DFT results

compound & symmetry & case & functional & computed VBM–CBM gap [eV] & measured \\
\hline
Hf3TiCN3 & P4/mmm & lattice fixed to that of Hf3ZrCN3 & DFT-HSE06 & 0.0 & - \\
SrReF6 & R-3 & - & r²SCAN+rVV10 & 2.6 & - \\
Na4Mg2Zn2SbAs3 & Fmm2 & - & DFT-HSE06 & 1.0 & - \\
Ba4InGa5Si2 & Imm2 & - & HSE12s & 0.0 & - \\
chalcopyrite ZnSiP2 & - & - & DFT-HSE06 & 2.0 & band gap = 2.1 eV (chalcopyrite, earlier experiments on single crystals) \\
RuSn2 & I4/mcm & -1% equibiaxial strain in (110) & HISS & 0.0 & - \\
Pt6CdAg3 & Pm & - & DFT (LDA) & 0.0 & - \\
GeSi7C8 & F-43m & lattice fixed to that of SnSi7C8 & DFT (LDA) & 1.4 & - \\
ZnGa2Te4 & P-42m & - & DFT-HSE06 & 1.4 & ZnGa2Te4 (phase not stated): band gap = 1.35 eV (298 K, defect chalcopyrite structure uncertain) \\
SrMg2P2 & P-3m1 & +1.6% strain applied along the [0001] axis & TASK & 2.5 & - \\
chalcopyrite CuGaSe2 & - & external pressure of 1 GPa & r²SCAN0 & 2.3 & CuGaSe2 (chalcopyrite, I-42d) at ambient pressure: band gap = 1.68 eV \\
CsMg2Cd2P3 & P4mm & - & DFT-HSE06 & 1.9 & - \\
CdHg3S2Te2 & Amm2 & - & DFT-r2SCAN & 0.0 & - \\
TiPdS2 & R-3m & - & DFT-HSE06 & 0.0 & - \\
Ba3LaC4 & I4/mmm & - & DFT-PBEsol & 0.0 & - \\
In5P3As2 & I-4m2 & - & DFT-PBEsol & 0.2 & In5P3As2 (alloy, F-43m): band gap = 0.93 eV (film, 4 K, photoluminescence) \\
InNiSn & F-43m & - & DFT-HSE06 & 0.0 & - \\
In2S3 & Imm2 & -1% strain applied along the [100] axis & HSE12 & 2.2 & unstrained In2S3 (β, I41/amd): band gap = 2.0 eV (direct) \\
O & P42/mnm & - & QSGW & 10.1 & - \\
Sn2O3 & P21/c & -1.5% equibiaxial strain in (001) & RS-DDH & 2.3 & - \\
Mg2Zn2S3Se & P3m1 & +1% uniaxial strain along [11-20] & DFT-HSE06 & 2.9 & - \\
VRu2 & Immm & +0.8% equibiaxial strain in (100) & OFR2 & 0.0 & - \\
K3La3S3TeSe2 & Cm & - & SCAN0 & 3.8 & - \\
Nb2Ru3In & P4/mmm & - & DFT-r2SCAN & 0.0 & - \\
TaCu3 & I4/mmm & lattice fixed to that of TaNi3 & r²SCAN+rVV10 & 0.0 & - \\
CsKAuP & Ama2 & lattice fixed to that of RbKAuP & DD-r²SCANH+SOC & 1.9 & - \\
Sr2ZnO2Br2 & C2/m & +1% biaxial strain in the (100) plane & DFT-r2SCAN & 4.2 & - \\
ZnSnS3 & R-3 & - & DFT-HSE06 & 2.2 & - \\
SrMg2Lu & P4/mmm & - & DFT-HSE06 & 0.0 & - \\
PdNiP & P-62m & - & DFT (LDA) & 0.0 & - \\
Ge3Se4O2 & P1 & +2.4% equibiaxial strain in (010) & DFT-PBEsol & 1.2 & - \\
NiAs-type BaO & P63/mmc & -1% biaxial strain in the (10-10) plane & B3PW91 & 4.2 & unstrained BaO (phase not stated): band gap = 3.98 eV (2 K, direct, at X) \\